First-principles data

LuMgAlO4 in Pnma, #62 was studied in DFT-HSE06, where its V/N equals 9.9 Å^3/atom.
Within DFT-r2SCAN, the Th4Ge3 (211) surface in I-43d, #220 is found to have a surface energy σ of 1.33 J/m2.
The (0001) surface of Ba3V2O8 in R-3m was studied in DFT-r2SCAN, where its semi-local DFT ionization potential (IP) equals 4.76 eV and its E_vac − E_CBM (semilocal DFT) equals 0.57 eV.
Ba2OsO6 in C2/m, #12 was studied in DFT-r2SCAN, where its heat of formation equals -2.08 eV atom⁻¹.
Within HSEsol, Sn2Ge3O8 in R-3m is found to have a V/N of 15.5 Å^3/atom.
Within DFT-r2SCAN, the (111) surface of TaFeOsAl in F-43m (no spin) (remark: may be polar) is found to have a surface energy σ of 3.55 J/m2.
Within DFT-r2SCAN, W6Re2PtC7 in P-3m1, #164 is found to have a surface energy of the most stable facet and termination in the C-rich limit of 1.84 J/m2 and a WF of the most easily formed facet in its most stable termination at the carbon-rich chemical potential limit of 5.56 eV.
Within r2SCAN+rVV10, In4SnTe4 in I-43m, #217 is found to have a heat of formation of -0.34 eV atom⁻¹.
Within DFT-PBEsol, the LuPa3N4 (001) surface in P4/nmm, #129 is found to have a vacuum work function of 1.94 eV.
Hf2SbN2 in C2/m was studied in DFT-r2SCAN, where its heat of formation equals -1.43 eV atom⁻¹.
HgMn6O13 in P-1, #2 was studied in r2SCAN+U (remark: the magnetic order is undecided), where its net magnetization equals 0.90 Bohr magnetons per atom.
Cs2Sc3MgIr8Al2Ge2 in I4/mmm, #139 was studied in r2SCAN+rVV10, where its heat of formation equals -0.67 eV atom⁻¹.
the LaI2F (110) surface in I4/m, #87 was studied in r2SCAN+rVV10, where its IP equals 6.44 eV.
Cs8Ta8Si8TeS39 in P1 was studied in HSEsol, where its calculated energy gap including spin-orbit interaction equals 1.59 eV, its density ρ equals 4.12 g/cm³ and its energy relative to competing phases equals 21 meV/atom.
Sc2TeSe2 in Fddd was studied in DFT-r2SCAN, where its ion-clamped dielectric constant (r²SCAN) equals 9.53.
defect chalcopyrite ZnAl2Te4 was studied in DFT-HSE06, where its hole Fermi surface complexity factor (HSE06) equals 1.2, its HSE06 hole effective mass along the lightest direction equals 0.65 mₑ, its HSE06-calculated hole mass m_h along the highest-mass direction equals 0.65 mₑ, its smallest HSE06-calculated vertical energy distance from the hole band to the next band near the VB edge equals 0.03 eV, its assured HSE06 complexity factor for holes equals 1.2 and its assured m*_DOS,h (HSE06) equals 0.72 mₑ.
As measured, KCu3S2 (C2/m) has a band gap of 1.46 eV (powder, UV-vis absorption). Within DFT-HSE06, KCu3S2 in C2/m, #12 is found to have a calculated min. direct gap of 1.62 eV.
Within DFT-r2SCAN, the MgRh2IrSnGe (210) surface in Pnma, #62 is found to have a vacuum work function of 4.55 eV.
the SrNi (0001) surface in P63/mmc, #194 (slab: large) was studied in DFT-r2SCAN, where its E_ad of H using r²SCAN equals -0.61 eV, its E_ads of CO (r2SCAN) equals -0.87 eV and its ΔE(H*) − ΔE(CO*) computed with r2SCAN equals 0.26 eV.
Within r2SCAN, without spin-orbit coupling, over all directions, Sr7Sn23Sb2O32 in P1, #1 is found to have an electron effective mass of 0.83 mₑ.
Cs3Sc8Hf4O8N8 in R-3m was studied in r2SCAN+rVV10, where its heat of formation equals -2.67 eV atom⁻¹.
Within r2SCANh, In2SnTe in I-42d, #122 is found to have a net magnetization of 0.00 Bohr magnetons per atom.
Within DFT-PBEsol, ZrVSi in P4/nmm is found to have a heat of formation of -0.81 eV atom⁻¹.
A H interstitial defect (H_i) in BaNb2O6 in P4, #75 was studied in r2SCAN, against HSE06's band edges, where its E_f(H_i⁺) at the VBM referenced to H2(g) equals -2.73 eV.
CdSiTe3 in R-3, #148 was studied in r2SCAN+rVV10, where its net magnetization equals 0.00 Bohr magnetons per atom.
Within DFT-r2SCAN, Cs2La4Y2Ge5Se7 in P1, #1 is found to have a V/N of 31.9 Å^3/atom.
Within DFT-r2SCAN, the YZrRe4 (20-23) surface in P63mc, #186 is found to have a surface energy σ of 2.80 J/m2.
The (111) surface of Bi2B3Br3 in P1 was studied in r2SCAN+rVV10 (remark: may be polar), where its surface energy σ equals 0.31 J/m2.
the kappa-phase Hf9W4S (10-10) surface was studied in DFT-r2SCAN, where its vacuum work function equals 3.41 eV.
Within r2SCAN+rVV10, the Ni4Ge3Si (011) surface in P21/m, #11 (treated as non-magnetic) is found to have a vacuum work function of 4.75 eV.
Within r2SCAN+rVV10, CaHg3Cd3O6(OH)Cl in Cm, #8 is found to have a density ρ of 7.54 g/cm³, an energy relative to competing phases of 23 meV/atom and a cohesive energy E_c of 3.25 eV atom⁻¹.
BaSi2Te5 in Fd-3m, #227 was studied in DFT-r2SCAN, where its heat of formation equals -0.60 eV atom⁻¹.